crystal; space group; system; experimental value; theory; remark; result
rhombohedral CsGeBr₃; R3m; cell parameters taken from CsGeCl₃; -; r2SCAN meta-GGA; -; hole effective mass (harmonic mean over directions) 0.034 m0
rhombohedral PdAu; R3̄m; -; -; EAM (force field); -; atomic volume 15.8 Å³ per atom
WTe₂; -; two-dimensional (2D) nanosheet, in-plane ε_xx = ε_yy = +1%; -; GGA-PBEsol; -; electron affinity (EA) 3.70 eV
pilsenite (Bi₄Te₃); -; -; -; PBE+D3(BJ); -; heat of formation -0.17 eV/atom
cubic LiBr; Fm3̄m; cell parameters taken from LiCl; unstrained LiBr (rocksalt, Fm-3m): bulk modulus = 23.8 GPa (293 K); SCAN; -; compression modulus 66 GPa
Sn4PbSTe4; R3m; -; -; SevenNet-0 (machine-learned potential); -; heat of formation -0.36 eV/atom
tetragonal ordered Hf₀.₅Ti₀.₅NbO₄; I4̄2m; -; -; GGA-PBEsol; doubtful; net spin moment 0.17 μ_B/atom
rock-salt ZnSe; -; -; ZnSe (zinc blende, F-43m): highest zone-centre phonon = 205 cm⁻¹ (powder, 300 K, Raman scattering); r2SCAN meta-GGA; without LO-TO splitting; ω_max(Γ) 45 cm^-1
half-Heusler LuNiBi; -; (001) biaxial strain, ε = -1.5%; -; GGA-PBEsol; without LO-TO splitting; ω_max(Γ) 193 cm^-1
WSSe; P-6m2; P-6m2 order with 30% unlike pairs; -; GFN1-xTB (tight binding); -; atomic volume 17.9 Å³ per atom
AgCu5Al2; R-3m; -; -; PET-OMat-S (machine-learned potential); -; "elastic modulus C44 31.38 GPa; ν_VRH 0.386; isotropic aggregate V_P 4.693 km s⁻¹; aggregate shear-wave velocity V_S 2.022 km s⁻¹; Debye temperature from elastic wave velocities 287.6 K"
LiInHf2O6; R3; +2% uniaxial strain along [0001], other dimensions held; -; PBE0@PBE; -; theoretical minimum direct energy gap 6.551 eV
V6GaSi; Pm-3; -3% biaxial strain in the (001) plane; -; GGA-PBEsol; -; "D_calc 6.702 g/cm3; average nearest-neighbor distance 2.319 angstrom; minimum first-shell coordination distance d_min of Si 2.554 angstrom; maximum first-shell bond length around silicon 2.642 angstrom; strain along the (001) plane normal 3.160 %"
CaCl2; -; sheet, -3% uniaxial strain in its plane, at right angles to a shortest lattice vector; -; DFT-LDA; -; electron affinity (EA) 2.81 eV
AuAlSe2; P-3m1; -; -; GGA-PBEsol; -; atomic volume 19.6 Å³ per atom
orthorhombic BeBr₂; Ibam; -; -; PBE0@PBE; -; theoretical minimum direct energy gap 7.386 eV
monoclinic In₃Al₃As₂Sb₄; Cm; under uniaxial strain of +0.75% in the [001] direction; -; GGA-PBE; -; atomic volume 31.0 Å³ per atom
trigonal Pb₂CdI₆; P3m1; -; -; rev-vdW-DF2; -; "a-axis lattice constant 4.450 angstrom; unit-cell edge length c 21.19 angstrom; D_calc 5.886 g/cm3; average nearest-neighbor distance 3.175 angstrom"
tetragonal Li₃As; I4/mmm; cell parameters taken from Li₃Sb; -; GW (G0W0@PBEsol); -; theoretical minimum direct energy gap 2.024 eV
tetragonal TeMoO₆; P4/mmm; -; -; LAK; doubtful: it includes the strain energy of another functional's geometry; heat of formation -1.51 eV/atom
FeSi-type RuSi; P2₁3; -; -; MACE-MPA-0 (machine-learned potential); -; atomic volume 13.2 Å³ per atom
orthorhombic ordered GaP₀.₇₅As₀.₂₅; Amm2; at a pressure of 3 GPa; -; r2SCAN meta-GGA; -; total (electronic + ionic) dielectric constant 11.4
cubic Na₂KAlF₆; Fm3̄m; -; -; GGA-PBEsol; -; atomic volume 15.1 Å³ per atom
LiNbO3-type MgSnO₃; -; at a pressure of 5 GPa; -; r2SCAN meta-GGA; -; atomic volume 10.8 Å³ per atom
cubic ZrN; Fm3̄m; cell parameters taken from TiN; -; GGA-PBE; -; elastic modulus C44 128.7 GPa
orthorhombic CaMgAsI; Pmm2; (001) biaxial strain, ε = +3%; -; PET-OMat-S+D3(BJ) (machine-learned potential); without LO-TO splitting; ω_max(Γ) 326 cm^-1
monoclinic ScInSi₂O₇; C2; at a pressure of 12 GPa; -; optB88-vdW; -; conduction-band effective mass 0.55 m0
ZrPtS₄; -; two-dimensional (2D) nanosheet; -; SCAN; -; electron affinity (EA) 5.12 eV
BeZnS2; P3m1; -; -; optB88-vdW; -; conduction-band effective mass 0.61 m0
LaCrGe2; Cmcm; -; -; GGA-PBE; -; net spin moment 0.85 μ_B/atom
cubic V₂Ni; Fm3̄m; at a pressure of 12 GPa; -; GGA-PBE; -; atomic volume 13.6 Å³ per atom
rhombohedral Mg₄Zn₃O₇; R3̄m; -; -; MACE-MPA-0 (machine-learned potential); -; "isotropic shear modulus μ (Hill approximation) 79.77 GPa; Young's modulus (Voigt–Reuss–Hill average) 205.1 GPa; elastic modulus C11 290.6 GPa; elastic modulus C12 100.2 GPa; elastic modulus C13 87.25 GPa; elastic modulus C33 306.6 GPa"